Task: estimate the PBEsol result for Sc<sub>3</sub>GaC in P6<sub>3</sub>/mmc.
Answer: frequency of the lowest Γ-point optical mode (negative values denote imaginary frequencies) 82.05 cm^-1

Task: estimate the PBEsol result for wurtzite cadmium(II) sulfide (shear strain of +0.75% between the [0001] and [1-100] directions).
Answer: strain energy per atom 0.068 meV/atom and stress in shear 0.113 GPa

Task: estimate the PBEsol result for Cr2S3 in R-3c.
Answer: cell volume per atom 16.3 Å3/atom

Task: estimate the OFR2 result for WNbMo<sub>4</sub> in P-3m1.
Answer: cell volume per atom 15.8 Å3/atom

Q: What does PET-MAD-S 1.6 (machine-learned potential) give for Ba2RuRhPb2 in P-4m2?
A: The frequency of the lowest Γ-point optical mode (negative values denote imaginary frequencies) is 50.97 cm^-1.

Task: estimate the WC result for SrZn<sub>2</sub>F<sub>6</sub> in P-31m.
Answer: ΔH<sub>f</sub> -2.98 eV/atom

Task: estimate the optPBE-vdW result for AlSnTe3 in P-31m.
Answer: ΔH<sub>f</sub> -0.24 eV/atom

Task: estimate the MS2 result for ZrCuGaAl in Pmmm.
Answer: N(E) within ~0.2 eV of E<sub>F</sub> 0.361 states/eV per atom and average electron speed at the Fermi level 5.851 10⁵ m/s

Q: What does HSE06 give for SnPb4SeTe4 in C2/m (-1% uniaxial strain along [001])?
A: The longest Sn bond length in the first coordination shell is 3.174 Å and the mean transverse normal strain is 0.347 %.

Q: What does r2SCAN give for Co<sub>3</sub>Al<sub>2</sub> in R-3m?
A: The frequency of the lowest Γ-point optical mode (negative values denote imaginary frequencies) is 120.0 cm^-1.

Task: estimate the r2SCAN result for Ta<sub>2</sub>CoAl<sub>3</sub> in R-3m (5 GPa).
Answer: lattice constant a 5.017 Å, lattice constant c 11.70 Å, ρ 9.806 g cm⁻³, mean NN distance 2.571 Å, d<sub>min</sub>(Ta–first shell) 2.856 Å and longest Ta bond length in the first coordination shell 3.073 Å

Q: What does r2SCAN give for FrTl<sub>2</sub>NbS<sub>4</sub> in I-42m (uniaxial [110] strain of -1.6%)?
A: The cell volume per atom is 32.6 Å3/atom.

Q: What does PBEsol give for ordered CsSi<sub>0.5</sub>Ge<sub>0.5</sub>H<sub>3</sub> in Pm?
A: The cell volume per atom is 20.1 Å3/atom.

Task: estimate the HSE06 result for GdAlTe<sub>2</sub> in P1.
Answer: net magnetization 1.75 μB per atom

Q: What does MACE-MPA-0 (machine-learned potential) give for Na<sub>2</sub>MgSiS<sub>4</sub> in I-42m (remark: without LO-TO splitting)?
A: The highest Γ-point phonon frequency is 497 cm^-1.

Task: estimate the SevenNet-0+D3(BJ) (machine-learned potential) result for Ba<sub>4</sub>BiAsO<sub>8</sub> in Cmmm.
Answer: cell volume per atom 17.0 Å3/atom

Q: What does RS-DDH give for Zr<sub>2</sub>Sn<sub>2</sub>PtS<sub>10</sub> in P-3m1 (1 GPa)?
A: The calculated smallest direct gap is 1.855 eV.

Task: estimate the HISS result for Hf2RhPt3 in P4mm.
Answer: calculated energy band gap 0.00 eV

Task: estimate the HSE06 result for ordered Cd<sub>0.5</sub>Zn<sub>0.5</sub>GeSb<sub>2</sub> in I-4 (remark: doubtful: the gap is so narrow that the bands may be inverted).
Answer: conduction-band effective mass 0.02 m₀

Task: estimate the PET-MAD-S 1.6 (machine-learned potential) result for Na<sub>4</sub>PdPtH<sub>4</sub> in Cmmm.
Answer: ΔH<sub>f</sub> -0.35 eV/atom

Task: estimate the HSE06 result for WC-type zirconium monotelluride (uniaxial [11-20] strain of +0.75%).
Answer: cell volume per atom 23.8 Å3/atom
As measured, unstrained ZrTe (P-6m2) has a volume of 23.68 Å³/atom (diffraction).

Task: estimate the PET-MAD-S 1.6 (machine-learned potential) result for Sc<sub>2</sub>SbTe in R3m.
Answer: bulk modulus B 66 GPa

Q: What does MACE-MPA-0 (machine-learned potential) give for Ag2Cu in P4/mmm?
A: The ΔH<sub>f</sub> is 0.07 eV/atom.

Q: What does HISS give for Hf2WIn in P4/mmm?
A: The frequency of the lowest Γ-point optical mode (negative values denote imaginary frequencies) is 92.02 cm^-1.